{"formula": "trigonal MgZn3O4 (magnesium zinc oxide)", "sg": "P3m1", "case": "-1% strain applied along the [0001] axis", "xc": "PBE", "strain energy E_s [meV/atom]": 0.497, "σ (uniaxial, tension positive) [GPa]": -1.293}
{"formula": "HfPt3Se8 (hafnium platinum selenide)", "case": "freestanding sheet, biaxially strained in plane by +0.8%", "xc": "optB86b-vdW", "E_vac − E_CBM [eV]": 4.77}
{"formula": "KLaTi2O6", "sg": "Amm2", "case": "+1% uniaxial strain along [100]", "xc": "PBEsol", "largest K–ligand distance in the first coordination shell [Å]": 2.891, "mean ε_trans [%]": -0.326}
{"formula": "Mn2NiZnAl4", "sg": "Pmmm", "case": "-4.5% biaxial strain in the (001) plane", "xc": "PBE", "cell length a [Å]": 2.682, "b-axis length [Å]": 5.360, "lattice constant c [Å]": 7.294, "density ρ [g/cm3]": 5.414, "mean nearest-neighbour (NN) spacing [Å]": 2.605, "shortest Mn nearest-neighbour distance [Å]": 2.579}
{"formula": "monoclinic intermetallic PtNi3Al4", "sg": "Pm", "xc": "PBE", "volume per atom [A^3/atom]": 13.1}
{"formula": "monoclinic Cd2SSe", "sg": "Pm", "case": "-1.5% strain applied along the [100] axis", "xc": "Stillinger-Weber (force field)", "volume per atom [A^3/atom]": 26.0}
{"formula": "ThCr2Si2-type SrPd2Sb2", "sg": "I4/mmm", "xc": "LDA", "average DOS within approximately ±0.2 eV of the Fermi level [states/eV per atom]": 0.389}
{"formula": "TaNbO5", "sg": "Pmn21", "xc": "SCAN", "theoretical electronic band gap [eV]": 2.70}
{"formula": "orthorhombic tungsten trioxide", "sg": "Cmcm", "case": "+1.2% strain applied along the [001] axis", "xc": "r2SCAN", "largest W–ligand distance in the first coordination shell [Å]": 2.086, "mean ε_trans [%]": -0.359}
{"formula": "monoclinic Zr3GeO8", "sg": "P2/m", "xc": "SCAN", "hole effective mass m_h* harmonically averaged over directions [m_0]": 1.950}
{"formula": "alpha-CsCl", "sg": "Pm-3m", "xc": "PBE", "cell length a [Å]": 4.204, "density ρ [g/cm3]": 3.763, "mean nearest-neighbour (NN) spacing [Å]": 3.641, "experiment": "a = 4.12 Å (cubic CsCl type, quoted experimental value), density = 4 g/cm³"}
{"formula": "HfTiSe6 (hafnium titanium selenide)", "case": "freestanding sheet, lattice parameters set to HfTiS6 values", "xc": "HSE06", "theoretical electronic band gap [eV]": 0.00}